First-principles data

Mg₂Zn₃O₅ in R3m by r2SCAN+D3(BJ) => hole effective mass m_h* harmonically averaged over directions 0.891 m₀
PtGaGe in F-43m by PET-OMat-S (machine-learned potential) => Hill-averaged shear modulus G_H 20.65 GPa, aggregate Young's modulus Y (VRH) 58.32 GPa, C11 132.9 GPa, C12 99.26 GPa, C44 23.66 GPa, Voigt-Reuss-Hill Poisson ratio ν_VRH 0.412
MnCo₂Ge in Fm-3m, at a pressure of 7.5 GPa by PBEsol+DMFT => largest long-lived d-shell local moment in the paramagnetic state 3.337 Bohr magnetons, largest instantaneous d-electron local moment 3.528 Bohr magnetons
SrSiN₂ in Cmce by HSE06 => calculated E_g 3.83 eV; vs expt.: SrSiN2 (P21/c): band gap = 4.2 eV (powder, diffuse reflectance)
CuGaI₄ in I-4 by PBEsol => V/N 35.5 Å³ per atom; vs expt.: volume = 35.91 Å³/atom (diffraction)
TaNbCo₄Al₆ in I4/mmm by PBEsol => DOS near E_F (about ±0.4 eV) 0.523 states/eV per atom, Hill-averaged shear modulus G_H 104.3 GPa, aggregate Young's modulus Y (VRH) 262.0 GPa, C11 302.8 GPa, C12 117.7 GPa, C13 130.9 GPa
ScTaP in P4/nmm by rVV10 => DOS near E_F (about ±0.2 eV) 0.518 states/eV per atom
Hf₂NbCN in R3m by PBEsol => DOS near E_F (about ±0.2 eV) 0.296 states/eV per atom, Hill-averaged shear modulus G_H 129.9 GPa, aggregate Young's modulus Y (VRH) 326.6 GPa, C11 411.6 GPa, C12 111.2 GPa, C13 137.6 GPa